Simulation summary

## rock-salt aluminium nitride
DFT-PBEsol results
computed electronic band gap: 4.55 eV
measured: AlN (wurtzite, P63mc): band gap = 6.2 eV (298 K)

## hexagonal Li3P (P63/mmc)
DFT-PBEsol results
remark: doubtful
⟨dNN⟩: 2.458 Å
cell length c: 7.505 Å
mean first-shell distance at the Li site: 2.820 Å
measured: a = 4.229, c = 7.557 Å (167 K, diffraction)

## La2NClI2 (P-4m2)
SevenNet-l3i5 (machine-learned potential) results
min. optical phonon freq. at Γ (imag. as negative): -170.0 cm-1

## Co4AlSi (P-6m2)
SevenNet-0 (machine-learned potential) results
min. optical phonon freq. at Γ (imag. as negative): -157.6 cm-1

## CrMn2Sn (Fm-3m)
DFT-PBE results
remark: doubtful
mean density of states in a window of roughly ±0.2 eV centred on EF: 1.228 states/eV per atom
mean Fermi velocity ⟨vF⟩: 1.545 10⁵ m/s
maximum site-projected spin moment: 2.345 Bohr magnetons

## In2SbF (P-6m2), under 2 GPa
rev-vdW-DF2 results
volumetric change: -6.501 %

## Co2IrSi6 (Immm)
RPBE results
remark: doubtful: it includes the strain energy of another functional's geometry
formation enthalpy: -0.41 eV atom⁻¹

## ordered MgTe0.25Se0.75 (R3m), (0001) plane strained biaxially by -3%
DFT-PBE results
lattice parameter a: 4.197 Å
cell length c: 43.46 Å
ρ_calc: 3.471 g/cm³
⟨dNN⟩: 2.601 Å
shortest Se nearest-neighbour distance: 2.584 Å
maximum distance from Se to its first-shell neighbors: 2.590 Å